Simulation summary

Within rev-vdW-DF2, monoclinic As3Cl3Sn2Sr2 in Cm (biaxially strained by -1.5% in the (100) plane) is found to have an a-axis lattice constant of 15.77 Å, a b lattice parameter of 4.212 Å, a cell length c of 8.862 Å, a mass per unit volume of 4.536 g/cm^3, a mean nearest-neighbour distance of 2.824 Å and a shortest Sr–X distance (X in the first shell) of 2.836 Å.
orthorhombic ordered Sc0.8Al0.2N in Immm (biaxially strained by +0.8% in the (010) plane) was studied in PBEsol, where its longest N–neighbour distance in the first coordination sphere equals 2.262 Å and its strain component in the direction normal to (010) equals -0.462 %.
Within PET-OMAD-S (machine-learned potential), orthorhombic NiSiTi (biaxially strained by +2% in the (001) plane) is found to have an atomic volume of 13 Å³/atom. When unstrained NiSiTi (Pnma) is measured, the volume is 13.19 Å³/atom (diffraction).
Within PBEsol+D3(BJ), RbBr in Pm-3m (+2% biaxial strain in the (001) plane) is found to have a strain energy per atom of 3.457 meV atom⁻¹ and a direction-averaged in-plane stress σip (positive for tension) of 0.896 GPa.
Within HSE06@PBE, monoclinic Pb6S3SeTe2 in P2/m is found to have a theoretical minimum direct band gap of 0.561 eV.
Within PBE, cubic scandium (Sc) in Im-3m is found to have a density of states N(E) averaged over approximately EF ± 0.2 eV of 2.589 states/eV per atom, a ⟨vF⟩ of 2.241 10⁵ m/s and an E − E_hcp of 104.8 meV atom⁻¹.
orthorhombic As6Pr5V2 in Pbam was studied in PBE, where its enthalpy of formation equals -1.0 eV/atom.
β-tungsten diphosphide (+2% strain applied along the [010] axis) was studied in PBE, where its longest P–neighbour distance in the first coordination sphere equals 2.178 Å and its ⟨ε⊥⟩ equals -0.464 %.
Within r²SCAN, MnO2 in P42nm is found to have an a-axis lattice constant of 4.389 Å, a cell length c of 2.858 Å, a mass per unit volume of 5.245 g/cm^3, a mean nearest-neighbour distance of 1.861 Å, a shortest Mn–X distance (X in the first shell) of 1.861 Å and a longest Mn–neighbour distance in the first coordination sphere of 1.895 Å. Experiment gives MnO2 (phase not stated) a density of 5.03 g/cm³ (synthetic).
rhombohedral ordered Cd0.5Zn0.5S in R3m (+1.12% shear, axes [11-20] and [1-100]) was studied in HSE06@PBE, where its theoretical minimum direct band gap equals 2.189 eV.
Within r²SCAN, cubic CuNi2Sn in F-43m is found to have an a-axis lattice constant of 5.933 Å, a mass per unit volume of 9.531 g/cm^3, a mean nearest-neighbour distance of 2.569 Å, a shortest Ni–X distance (X in the first shell) of 2.569 Å and a longest Ni–neighbour distance in the first coordination sphere of 2.569 Å.
orthorhombic Mg5S6Zn in Cmmm was studied in PBE+D4, where its enthalpy of formation equals -1.4 eV/atom.